Calculated properties

We ran r²SCAN on TiGeSb (space group Pnma) and found that its bulk elastic modulus is 103 GPa.
We ran r²SCAN on a neutral O vacancy (V_O) in HgO14Pb3Ru4 (space group No. 166) and found that its change in total supercell magnetisation on introducing a vacancy is 0.12 μB.
We ran RPBE on the (001) surface of SmNiSb2 (space group P4/nmm) (remark: on the Sm side of (001), nearest to Sb and Sm) and found that its RPBE activation energy for CO dissociation from the gas phase is 1.59 eV, its dissociation barrier of adsorbed CO (RPBE) is 2.26 eV and its E_TS for CO dissociation in RPBE is 1.59 eV.
When a neutral O vacancy (V_O) in As2O7W (space group No. 14) (O-rich regime) is calculated with r²SCAN, the defect formation energy is 1.29 eV.
When the (10-14) KO2Y surface (space group No. 166) is calculated with r²SCAN, the γ_surf is 0.68 J m-2.
We ran r2SCAN+rVV10 on K4Mg3Rb2Se6Si3Te6 (space group No. 5) and found that its magnetic moment is 0.00 μB per atom.
When Ag at an interstitial site (Ag_i) in B2BeO4 (space group No. 148) is calculated with the study of a defect (r2SCAN, against HSE06's band edges), the ΔH_f of the defect at E_F = E_VBM + E_g/2 in its most favorable growth limit is 5.65 eV and the silver interstitial defect formation energy relative to the pure element, with the Fermi level at midgap is 5.65 eV.
When Ga2(CN2)3 (space group R-3c) is calculated with HSE, the formation energy is 0.02 eV/atom.
When Pd (space group P-62m) is calculated with GGA-PBEsol, the shear modulus μ is 47 GPa and the elastic modulus is 130 GPa. In experiments on Pd (Fm-3m), the shear modulus is 44 GPa (ultrasonic pulse-echo overlap) and the Young's modulus is 121 GPa (isotropic mean value).
When Ba2F2Fe2OSe2 (space group No. 139) is calculated with r²SCAN, the shear modulus μ is 36 GPa and the elastic modulus is 92 GPa.
We ran r²SCAN on HfMg3N6O3Ti5 (space group No. 12) and found that its theoretical density is 5.89 g cm⁻³, its signed distance to the hull of all other phases (positive above) is 55 meV/atom, its cohesive energy is 6.24 eV/atom and its DOS(E_F) is 0.32 per eV per atom.
When H at an interstitial site (H_i) in In3Lu (space group No. 221) is calculated with r²SCAN, the binding energy E_b of one inserted H atom is -0.69 eV, the excess volume of the cell with one added H atom over the pristine cell is 6.9 Å³ and the change in total magnetic moment of the cell on adding one H atom is 0.00 μB.